DFT results

According to r²SCAN, CaF2-type CoSi<sub>2</sub> has a mean atomic volume of 12.5 A^3/atom. Measurements on it find a volume of 12.87 Å³/atom (diffraction).
According to SevenNet-l3i5 (machine-learned potential), Ta<sub>2</sub>NbN<sub>3</sub> (P-6) (+0.5% equibiaxial strain in (0001)) has a mean atomic volume of 11.8 A^3/atom.
At the revTPSS level, MnZnSeTe (P3m1) (remark: not the ground state) shows a mean atomic volume of 21.0 A^3/atom.
At the PET-OMAD-S (machine-learned potential) level, In4PbTe3 (I4/mcm) shows a mean atomic volume of 29.3 A^3/atom.
According to GGA-PBE, ordered Ta<sub>0.75</sub>Nb<sub>0.25</sub>C (Pm-3m) has a mean atomic volume of 11.2 A^3/atom.
At the DFT-LDA level, TiO<sub>2</sub> (P6<sub>3</sub>/mmc) shows a mean atomic volume of 23.7 A^3/atom. When TiO2 (P42/mnm) is measured, the volume is 10.41 Å³/atom (diffraction).
According to AM05, rock-salt ZrN has a mean atomic volume of 11.8 A^3/atom. When it is measured, the volume is 11.99 Å³/atom (diffraction).
At the SevenNet-l3i5 (machine-learned potential) level, ordered Hg<sub>0.5</sub>Mg<sub>0.5</sub>S (P3m1) (-2% strain applied along the [0001] axis) shows a mean atomic volume of 24.9 A^3/atom.
At the GGA-PBEsol level, hexagonal La<sub>2</sub>O<sub>3</sub> (P-3m1) (under an applied pressure of 6 GPa) shows a mean atomic volume of 15.2 A^3/atom. Experiment gives La2O3 (Ia-3) at ambient pressure a volume of 18.62 Å³/atom (diffraction).
At the GGA-PBEsol level, FeCo<sub>2</sub>Pt (P-6m2) shows a mean atomic volume of 12.1 A^3/atom.
According to PET-OMat-S (machine-learned potential), IrSn<sub>2</sub> (Fm-3m) has a mean atomic volume of 22.2 A^3/atom. Experiment gives it a volume of 21.22 Å³/atom (diffraction).
At the PET-OMAD-S+D3(BJ) (machine-learned potential) level, Ga<sub>5</sub>AlN<sub>6</sub> (Cm) (-1.5% equibiaxial strain in (001)) shows a mean atomic volume of 10.8 A^3/atom.
According to GGA-PBEsol, Ag<sub>3</sub>In<sub>2</sub>Sn (P4/mmm) (+1.5% strain applied along the [100] axis) has a mean atomic volume of 20.2 A^3/atom.
At the rSCAN level, ordered Ba<sub>0.5</sub>Ca<sub>0.5</sub>HfO<sub>3</sub> (P4/mmm) (under an applied pressure of 10 GPa) shows a mean atomic volume of 13.2 A^3/atom.
According to GGA-PBEsol, ordered Sn<sub>0.5</sub>Ge<sub>0.5</sub>N (Ima2) has a mean atomic volume of 13.8 A^3/atom.
According to PET-OMat-S+D3(BJ) (machine-learned potential), Ta<sub>2</sub>Mo<sub>2</sub>O<sub>11</sub> (R-3m) has a mean atomic volume of 15.7 A^3/atom.
According to GGA-PBE, KLaTi<sub>2</sub>O<sub>6</sub> (P4/mmm) has a mean atomic volume of 12.2 A^3/atom.
According to PBE+D3(BJ), NbSSe (R3m) has a mean atomic volume of 19.8 A^3/atom.
At the GGA-PBEsol level, ordered Mg<sub>0.5</sub>Zn<sub>0.5</sub>Te (P-4m2) shows a mean atomic volume of 30.5 A^3/atom.
At the GGA-PBE level, Zn2SSe (P3m1) (at 1 GPa) shows a mean atomic volume of 21.5 A^3/atom.
At the GGA-PBEsol level, GaB4N5 (R3m) (+2% biaxial strain in the (10-10) plane) shows a mean atomic volume of 7.1 A^3/atom.
At the GFN1-xTB (tight binding) level, ordered Si<sub>0.125</sub>Ge<sub>0.875</sub> (Amm2) (-1% strain applied along the [010] axis) shows a mean atomic volume of 23.9 A^3/atom.
According to GGA-PBEsol, Mn<sub>2</sub>CoNi (Pmmm) (-1% equibiaxial strain in (001)) has a mean atomic volume of 10.4 A^3/atom.
At the GGA-PBEsol level, ordered Hf<sub>0.5</sub>Zr<sub>0.5</sub>SiSe<sub>4</sub> (C222) shows a mean atomic volume of 26.0 A^3/atom.